First-principles data

Crystal	Space group	System	observed	Theory	Remark	Result
tetragonal C2 Cr1 Ti1	No. 123	-	-	GGA-PBEsol	-	total magnetic moment per atom 0.31 Bohr magnetons per atom
cubic C1 Ga3 Sc1	No. 221	-	-	GGA-PBE	doubtful	density of states within about 0.2 eV of the Fermi energy 0.637 states/eV per atom
orthorhombic ordered Hf$_{0.5}$Zr$_{0.5}$O$_{2}$	No. 59	-3% biaxial (001) strain at constant perpendicular cell length	-	revTPSS	-	orientationally averaged effective hole mass (harmonic average) 1.010 m0
VSiC2	P63mc	-	-	PET-OMat-S (machine-learned potential)	-	wavenumber of the lowest-lying optical phonon at the Brillouin zone centre (negative if imaginary) 100.3 cm⁻¹
trigonal S7 Se1 Ta3 V1	No. 156	-	-	PBE+D3(BJ)	-	total magnetic moment per atom 0.07 Bohr magnetons per atom
ScSb2FeO6	R3m	-	-	r²SCAN	-	total magnetic moment per atom 0.50 Bohr magnetons per atom
monoclinic As2 Cs1 Te7 V1	No. 5	-	-	BLYP	-	maximum local spin moment 1.735 μ_B
B1 vanadium carbide	-	-	-	GFN1-xTB (tight binding)	-	compression modulus 213 GPa
tetragonal cupric oxide	No. 131	uniaxially strained by -1.5% along [001]	-	GGA-PBE	-	density of states within about 0.2 eV of the Fermi energy 0.551 states/eV per atom; mean Fermi speed 2.999 10⁵ m/s; elastic strain energy 1.990 meV per atom; uniaxial tensile stress (negative in compression) -3.539 GPa
hexagonal Si2 Ti1 W1	No. 187	-	-	r²SCAN	-	wavenumber of the lowest-lying optical phonon at the Brillouin zone centre (negative if imaginary) 167.7 cm⁻¹
tetragonal Al3 As1 P2	No. 119	-	-	PBE+D4	-	wavenumber of the lowest-lying optical phonon at the Brillouin zone centre (negative if imaginary) 105.2 cm⁻¹
hexagonal Mo1 Nb1 S8 Ti2	No. 187	uniaxially strained by -1.6% along [11$\bar{2}$0]	-	optB88-vdW	-	density of states within about 0.4 eV of the Fermi energy 0.374 states/eV per atom
fcc iridium	-	+1.5% biaxial (111) strain at constant perpendicular cell length	-	LDA	-	density of states within about 0.2 eV of the Fermi energy 0.934 states/eV per atom; mean Fermi speed 7.799 10⁵ m/s; elastic strain energy 18.26 meV per atom; average in-plane stress (σ$_{xx}$ + σ$_{yy}$)/2 (tensile > 0) 13.50 GPa
trigonal Ge1 Se1 Sn2 Te2	No. 156	-	-	GGA-PBE	-	wavenumber of the lowest-lying optical phonon at the Brillouin zone centre (negative if imaginary) 46.80 cm⁻¹
rhombohedral antimony triiodide	No. 148	biaxially strained by +1% in the (0001) plane	unstrained SbI3 (R-3): band gap = 2.3 eV	r²SCAN	-	calculated E$_{g}$ 2.21 eV
Ba2TiSnO6	P4/mmm	+3% uniaxial strain along [110]	-	r²SCAN	-	calculated minimum direct band gap 2.311 eV
orthorhombic Ir1 Pt1 Ta1 W1	No. 25	at a pressure of 8 GPa	-	GGA-PBE	-	density of states within about 0.2 eV of the Fermi energy 0.663 states/eV per atom; mean Fermi speed 4.226 10⁵ m/s
Y2MnFeO6	P-6m2	at 4 GPa	-	GGA-PBEsol	not the ground state	cell volume per atom 12.0 A^3/atom
rhombohedral Bi3 Sb2 Te5	No. 166	at a pressure of 3 GPa	-	GGA-PBEsol	-	cell volume per atom 29.4 A^3/atom
α-quartz BeF2	P3121	-	-	HSE06@PBE	-	calculated minimum direct band gap 10.85 eV
YScSi2O7	C2	+1.2% biaxial strain in the (001) plane	-	r²SCAN+D3(BJ)-ATM	doubtful	orientationally averaged effective hole mass (harmonic average) 2.222 m0
hexagonal Al6 Ni1 Pt1	No. 187	-	-	PET-OMat-S (machine-learned potential)	-	cell volume per atom 15.6 A^3/atom
β-Ge3N4	P63/m	+1% uniaxial strain along [0001]	-	GGA-PBE	-	cell volume per atom 12.8 A^3/atom
TiVSi4	P2/c	-1% uniaxial strain along [100]	-	LDA	-	cell volume per atom 12.8 A^3/atom
orthorhombic ordered Hf$_{0.5}$Ti$_{0.5}$Si$_{2}$	No. 38	uniaxially strained by -0.5% along [001]	-	GGA-PBE	-	cell volume per atom 15.4 A^3/atom
fluorite-type cobalt disilicide	No. 225	-4.5% biaxial (001) strain at constant perpendicular cell length	-	GGA-PBEsol	-	density of states within about 0.2 eV of the Fermi energy 0.309 states/eV per atom; mean Fermi speed 7.919 10⁵ m/s; elastic strain energy 77.70 meV per atom; average in-plane stress (σ$_{xx}$ + σ$_{yy}$)/2 (tensile > 0) -24.15 GPa
YSc2N3	Immm	-	-	GGA-PBE	-	cell volume per atom 12.6 A^3/atom
rhombohedral Cd6 Se5 Te1	No. 146	uniaxially strained by +3% along [0001]	-	PBE0@PBE	-	calculated E$_{g}$ 1.98 eV
tetragonal lutetium tantalate	No. 119	-	LuTaO4 (M'-type fergusonite, P2/a, P2/c): static permittivity = 16.2 (ceramic, 300 K, infrared reflectivity fit)	LDA	-	static dielectric constant 39.6
zinc-blende magnesium sulfide	-	-	MgS (Fm-3m): volume = 17.61 Å³/atom (diffraction)	r²SCAN	-	cell volume per atom 22.6 A^3/atom
rhombohedral B2 O7 Pb1 Sc2	No. 155	uniaxially strained by +1% along [0001]	-	mBJ	-	calculated E$_{g}$ 5.62 eV
NbZrN2	P-6m2	-	-	WC	-	density of states within about 0.2 eV of the Fermi energy 0.373 states/eV per atom